DFT results

GGA-PBEsol run on ordered In0.8Ga0.2P0.6As0.4 [R3m] finished: lowest optical phonon frequency at Γ (imaginary shown as negative) = 32.78 cm⁻¹
SevenNet-l3i5 (machine-learned potential) run on Na3Ag2F5 [R-3m] finished: elastic modulus C44 = 6.61 GPa
DFT-LDA run on ordered Zn0.5Cd0.5PbO2 [P4mm] finished: calculated E_g^dir = 1.509 eV
r²SCAN0 run on NBT [C2/m] finished: calculated energy gap = 5.0 eV [experimental value: NaBiTi2O6 (alloy, R3c): band gap 3.26 eV (diffuse reflectance)]